Computed values

At the DFT (r2SCAN) level, cadmium scandium oxide (CdSc<sub>2</sub>O<sub>4</sub>) (Fd-3m) shows a high-frequency relative permittivity of 4.20, a min. optical phonon freq. (Γ point) of 127 1/cm and a frequency of the highest optical mode at the Γ point (LO–TO splitting included) of 656 1/cm.

According to DFT (r2SCAN), copper arsenide (Cu<sub>2</sub>As) (P4/nmm) has a volume per atom of 14.0 A^3/atom. Measurements on it find a volume of 14.21 Å³/atom (diffraction).